Simulation summary

Task: estimate the r2SCAN+rVV10 result for NaLiS (space group P4/nmm).
Answer: computed band gap 3.89 eV

Task: estimate the r2SCAN+rVV10 result for SbAsSe4 (space group P1).
Answer: computed band gap 0.45 eV

Q: What does G0W0 with spin-orbit coupling give for Ge2SiO6 (space group P4_2/mnm)?
A: The computed band gap is 5.67 eV.

Q: What does hybrid DFT (HSE06) give for TiSi2N4 (space group I-42d)?
A: The computed band gap is 3.29 eV.

Task: estimate the hybrid DFT (HSE06) result for Ba3Ta4TcO15 (space group P4/mbm).
Answer: computed band gap 1.18 eV

Q: What does hybrid DFT (HSE06) give for La2Tc3O9 (space group C2/c)?
A: The computed band gap is 1.56 eV.

Q: What does HSE06+D3 give for Sr3Co2O5Br2 (space group Cmce)?
A: The computed band gap is 2.98 eV.

Task: estimate the DFT (r2SCAN) result for MgTa2O5 (space group C2).
Answer: computed band gap 0.69 eV

Task: estimate the r2SCANh result for MgB12H9 (space group C2).
Answer: computed band gap 4.29 eV

Q: What does hybrid DFT (HSE06) give for Mg3Rh2H12 (space group R3)?
A: The computed band gap is 3.98 eV.

Task: estimate the DFT (r2SCAN) result for Sc2MoO6 (space group C2/c) (nonmagnetic calculation).
Answer: computed band gap 2.59 eV

Task: estimate the DD-r2SCANH with spin-orbit coupling result for TeO3 (space group C2/c).
Answer: computed band gap 3.46 eV
When TeO3 (VF3-type rhombohedral (phase I, beta-TeO3), R-3c) is measured, the band gap is 3.25 eV (powder).

Q: What does hybrid DFT (HSE06) give for CuSbTeSe (space group P3m1)?
A: The computed band gap is 1.02 eV.

Q: What does DFT (r2SCAN) give for La2Co3O7 (space group P2_1)?
A: The computed band gap is 0.39 eV.

Q: What does DFT (r2SCAN) give for Fe6CoRh4Ga (space group P2/m)?
A: The computed band gap is 0.00 eV.

Q: What does hybrid DFT (HSE06) give for Ir(OH)3 (space group P2_12_12_1)?
A: The computed band gap is 3.68 eV.

Task: estimate the r2SCAN+U result for MgPO4 (space group C2/m) (nonmagnetic calculation).
Answer: computed band gap 4.70 eV

Task: estimate the hybrid DFT (HSE06) result for Fe2TeI3 (space group P3m1).
Answer: computed band gap 1.50 eV

Task: estimate the DFT (r2SCAN) result for LaYIrO5 (space group P2/m).
Answer: computed band gap 0.00 eV

Task: estimate the an optimally tuned hybrid with spin-orbit coupling result for zircon-type YAsO4.
Answer: computed band gap 7.41 eV

Task: estimate the hybrid DFT (HSE06) result for GeS2 (space group I4_1/a).
Answer: computed band gap 3.98 eV
Measurements on GeS2 (phase not stated) find a band gap of 3.4 eV.

Q: What does HSE06+D3 give for ScSn2SbS6 (space group P2_1/c)?
A: The computed band gap is 1.55 eV.

Q: What does DFT (r2SCAN) give for Sn7Ge3 (space group P-3)?
A: The computed band gap is 0.00 eV.

Q: What does r2SCAN+U give for Fe2OsO6 (space group Pbcn)?
A: The computed band gap is 0.00 eV.

Q: What does hybrid DFT (HSE06) give for Li3YMn2Zr2N6 (space group P3m1)?
A: The computed band gap is 1.22 eV.

Task: estimate the DFT (r2SCAN) result for Cu2TiO4 (space group P-1).
Answer: computed band gap 0.93 eV

Task: estimate the r2SCANh result for W2O5I2 (space group C2/c).
Answer: computed band gap 0.89 eV

Q: What does hybrid DFT (HSE06) give for Mn6WO12 (space group R-3)?
A: The computed band gap is 2.34 eV.

Task: estimate the hybrid DFT (HSE06) result for TiB4O8 (space group Pnma).
Answer: computed band gap 3.88 eV

Task: estimate the hybrid DFT (HSE06) result for LiMnSb (space group P4/nmm).
Answer: computed band gap 1.01 eV

Task: estimate the DFT (r2SCAN) result for Mg5Rh(CN2)6 (space group C2/m).
Answer: computed band gap 0.29 eV

Task: estimate the DFT (r2SCAN) result for Sc2AlN3 (space group Pmn21).
Answer: computed band gap 0.59 eV